[DFT (PBEsol)] Mg3O4Zn in P3m1, +2% axial strain in the [0001] direction: calculated lowest direct bandgap = 2.010 eV
[DFT (LDA)] InN3Sc2 in P-3m1, (0001)-plane biaxial strain: -3.6%: calculated lowest direct bandgap = 1.662 eV
[ωB97X] Ba4Se3Te in I4/mmm: calculated lowest direct bandgap = 6.874 eV
[r2SCANh] CsKO3Sn2 in C2: calculated lowest direct bandgap = 2.227 eV
[GW (G0W0@LDA)] O8PbZr3 in P-43m: calculated lowest direct bandgap = 3.692 eV
[DD-r2SCANH] SeTe7Zn8 in P3m1, (10-10)-plane biaxial strain: -3%: calculated lowest direct bandgap = 1.803 eV
[mTASK] AsRuTe in P2_1/c: calculated lowest direct bandgap = 0.823 eV
[HSEsol] ZnV2O6 in Amm2, at 2 GPa: calculated lowest direct bandgap = 3.217 eV; vs experiment: ZnV2O6 (C2/m) at ambient pressure: smallest direct gap = 2.6 eV (powder, diffuse reflectance)